| crystal | symmetry | case | experiment | method | remark | result |
|---|---|---|---|---|---|---|
| ScInN$_2$ | #166 | at 8 GPa | - | HSE06 | - | theoretical bandgap energy 3.1 eV |
| bismuth orthoarsenate | #60 | - | BiAsO4 (phase not stated): formation enthalpy -795.21 kJ/mol (298.15 K) | SevenNet-0 (machine-learned potential) | - | ΔH$_f$ -1.3 eV atom⁻¹ |
| NaMg$_2$Cd$_2$P$_3$ | #166 | - | - | MACE-MPA-0 (machine-learned potential) | - | ΔH$_f$ -0.4 eV atom⁻¹ |
| GaAlNAs | R3m | - | - | PBEsol | - | density of states N(E) averaged over approximately E$_F$ ± 0.2 eV 0.147 states/eV per atom |
| calcium monotelluride | #194 | - | - | r²SCAN | - | lowest optical phonon frequency at Γ (imaginary shown as negative) 84.75 1/cm; lattice thermal conductivity (κ$_{xx}$ + κ$_{yy}$ + κ$_{zz}$)/3 at 300 K 5.025 W/m-K; lattice thermal conductivity perpendicular to the c axis at 300 K 4.710 W/m-K; lattice thermal conductivity κ$_L$ along c at 300 K 5.654 W/m-K; average lattice thermal conductivity of the isotopically pure crystal at 300 K 5.185 W/m-K |
| CrRh | #51 | at 6 GPa | - | BLYP | - | density of states N(E) averaged over approximately E$_F$ ± 0.2 eV 1.120 states/eV per atom; mean Fermi velocity ⟨v$_F$⟩ 3.285 10⁵ m/s |
| ReO3-type CaHfF$_6$ | - | - | - | HSE06 | - | theoretical bandgap energy 9.5 eV |
| β-Si3N4 | P63/m | +1% uniaxial strain along [0001] | unstrained Si3N4 (P63/m): volume 10.39 Å³/atom (200 K, diffraction) | PBEsol | - | atomic volume 11 Å³/atom |
| diniobium pentoxide | #12 | +3% uniaxial strain along [001] | unstrained Nb2O5 (B, C2/c): refractive index 2.64 (at 632.8 nm) | PBEsol | - | lowest optical phonon frequency at Γ (imaginary shown as negative) 85.45 1/cm; mean clamped-ion dielectric constant 4.208; direction-averaged n(0) 2.051 |
| Sr$_3$InO | #221 | -2% biaxial strain in the (001) plane | - | HSE03 | doubtful | strain energy per atom 3.213 meV/atom |
| NiPd$_4$Al$_5$ | #123 | - | - | PBEsol | - | atomic volume 14 Å³/atom |
| Y3Co2Ga | P4/mmm | - | - | HSE03 | without LO-TO splitting | highest Γ-point phonon frequency 181 1/cm |